First-principles data

mBJ run on orthorhombic Ge₂CO₆ [C222, No. 21], same cell size and shape as Si₂CO₆ (remark: doubtful) finished: harmonic average of the effective mass of holes over crystal directions = 3.958 m_0
MACE-MPA-0 (machine-learned potential) run on orthorhombic tantalum niobium oxide TaNbO₅ [Pmm2, No. 25] finished: average volume per atom = 14.4 Å³ per atom
PW91 run on tetragonal ordered Hf₀.₂₅Ti₀.₇₅O₂ [P4̄m2, No. 115] finished: formation energy = -3.28 eV/atom
WC run on tetragonal intermetallic TiIn [P4/mmm, No. 123], ε_[100] = +0.75%, uniaxial finished: DOS near EF (about ±0.2 eV) = 0.786 states/eV per atom, mean Fermi speed = 3.725 10⁵ m/s
PBEsol run on monoclinic palladium nickel silicide PdNiSi₂ [P2₁/m, No. 11] finished: DOS near EF (about ±0.2 eV) = 0.326 states/eV per atom
SevenNet-0 (machine-learned potential) run on monoclinic ordered W₀.₁₂₅Mo₀.₈₇₅N [Cm, No. 8], (010) plane strained biaxially by +3%, remaining dimensions unchanged finished: E_strain = 43.64 meV atom⁻¹, average in-plane stress (σxx + σyy)/2 (tensile > 0) = 20.79 GPa
revPBE+D3(BJ) run on trigonal Cd₂HgSeTe₂ [P3m1, No. 156] finished: C33 = 65.92 GPa, C44 = 5.47 GPa, ν (Hill average) = 0.408, polycrystalline longitudinal sound velocity = 2.980 km/s, shear sound speed (polycrystalline) = 1.177 km/s, Debye temperature (elastic) = 125.1 K
PBE run on rhombohedral Pb₇S₄Se₃ [R3̄m, No. 166], ε_[0001] = +2.25%, uniaxial finished: unit-cell parameter a = 4.279 Å, lattice parameter c = 75.60 Å, ρ = 7.544 g cm⁻³, nearest-neighbor distance averaged over all atoms = 3.045 Å, min. S–1NN distance = 3.022 Å, longest S bond length in the first coordination shell = 3.026 Å
AM05 run on rhombohedral ordered Ge₀.₅Si₀.₅O₂ [R3̄m, No. 166] (remark: doubtful: it includes the strain energy of another functional's geometry) finished: formation energy = -2.09 eV/atom
GW (G0W0@PBEsol) run on trigonal GeBiSb₃Te₇ [P3m1, No. 156] (remark: doubtful: the step to a band edge, which was taken from another method's bands, may not hold here) finished: computed bandgap = 0.31 eV
optB88-vdW run on rhombohedral HgSiSb₂ [R3m, No. 160] finished: DOS near EF (about ±0.2 eV) = 0.243 states/eV per atom, mean Fermi speed = 9.438 10⁵ m/s
PBEsol run on monoclinic potassium lead tin oxide K₂PbSnO₃ [C2, No. 5], biaxial ε∥ = -1%, (001) plane finished: E_strain = 0.937 meV atom⁻¹, average in-plane stress (σxx + σyy)/2 (tensile > 0) = -0.560 GPa
PBE+D3(BJ) run on CsCl-type CsI [Pm-3m] (remark: without LO-TO splitting) finished: ω_max(Γ) = 58 1/cm [experimental value: highest zone-centre phonon = 63.71 cm⁻¹ (measured phonon dispersion)]
r²SCAN run on B-Ta2O5 [C2/c], at 2 GPa finished: average volume per atom = 11.8 Å³ per atom [experimental value: Ta2O5 (Pmmm) at ambient pressure: volume = 12.73 Å³/atom (diffraction)]
GFN1-xTB (tight binding) run on trigonal GeSi₅C₆ [P3m1, No. 156], 6 GPa finished: harmonic average of the effective mass of holes over crystal directions = 1.060 m_0
r²SCAN run on niobium sulfide NbS₂, freestanding sheet, in-plane strain: -3%, biaxial finished: work function = 5.44 eV
PBE run on orthorhombic magnesium copper oxide Mg₂Cu₃O₅ [Imm2, No. 44] finished: net magnetization = 0.30 Bohr magnetons per atom
PBE run on rhombohedral ordered CoGe₀.₂₅Si₀.₇₅ [R3, No. 146], +2.25% shear, axes [112̄0] and [0001] finished: E_strain = 1.787 meV atom⁻¹, shear stress = 2.264 GPa
r²SCAN run on GeBiSbTe4 [C2/m] finished: min. Ge–1NN distance = 2.943 Å, longest Ge bond length in the first coordination shell = 2.995 Å
PBEsol run on rhombohedral ordered AlIn₀.₅Ga₀.₅O₃ [R3, No. 146], ε_[112̄0] = -1.6%, uniaxial (remark: doubtful) finished: harmonic average of the effective mass of holes over crystal directions = 1.619 m_0
PW91 run on MgZnSe2 [R3m] finished: electron effective mass m* = 0.13 m_0
PBEsol run on rock-salt CaSe [Fm-3m], +1.2% uniaxial strain along [111] finished: E_strain = 0.745 meV atom⁻¹, uniaxial stress σ (positive in tension) = 0.841 GPa
r²SCAN run on monoclinic intermetallic AgCu₄Al₅ [C2/m, No. 12] finished: unit-cell parameter a = 12.25 Å, lattice constant b = 4.062 Å, lattice parameter c = 7.041 Å, ρ = 5.706 g cm⁻³, nearest-neighbor distance averaged over all atoms = 2.480 Å, ∠(a, c) of the conventional cell = 124.4 degrees
PET-OMat-S (machine-learned potential) run on tetragonal barium strontium aluminum germanide BaSrAl₇Ge [P4mm, No. 99], biaxial ε∥ = +3%, (001) plane finished: E_strain = 8.848 meV atom⁻¹, average in-plane stress (σxx + σyy)/2 (tensile > 0) = 1.695 GPa